We ran DFT-r2SCAN on tetragonal Sc3S4 (scandium sulfide) [I4/mmm, tetragonal] and found that its density of states within about 0.2 eV of the Fermi energy is 0.274 states/eV per atom. When cubic K2YO6I [Fm-3m, cubic] is calculated with DD-PBE0, the calculated energy gap is 5.65 eV. We ran optB88-vdW on A-type yttrium oxide [P-3m1, trigonal] and found that its volume is 13.6 Å^3/atom. Experiment gives Y2O3 (Ia-3) a volume of 14.90 Å³/atom (295 K, diffraction). We ran WC on tetragonal intermetallic Ti5Ni3 [P4/mmm, tetragonal] (at the lattice parameters of Ti5Ir3) and found that its density of states within about 0.2 eV of the Fermi energy is 1.150 states/eV per atom. When tetragonal intermetallic MgLa2Y [P4mm, tetragonal] (ε_biax = -0.8% in the (001) plane) is calculated with SCAN, the density of states within about 0.2 eV of the Fermi energy is 1.235 states/eV per atom, the average vF is 2.957 10⁵ m/s, the E(ε) − E(0) is 0.471 meV/atom and the mean in-plane stress σ∥ (positive = tensile) is -0.224 GPa. We ran DFT-HSE06 on orthorhombic Ac4N2O2BrCl [C222, orthorhombic] (remark: doubtful: it includes the strain energy of another functional's geometry) and found that its enthalpy of mixing ΔH_mix from the I-4m2 end members Ac2NOBr and Ac2NOCl is 1.020 meV/atom. When ScGaAl3As5 [Imm2] is calculated with B1WC, the calculated minimum vertical band gap is 1.954 eV. We ran DFT-r2SCAN on VPt [P4/mmm] (+2% uniaxial strain along [001]) and found that its a is 2.672 Å, its cell parameter along the c axis is 3.964 Å, its crystallographic density Dx is 14.43 g/cm³, its mean nearest-neighbour distance is 2.672 Å, its min. Pt–1NN distance is 2.672 Å and its distance from Pt to its farthest first-shell neighbor is 2.738 Å. In the lab, unstrained VPt (P4/mmm) shows a = 2.694, c = 3.88 Å (diffraction).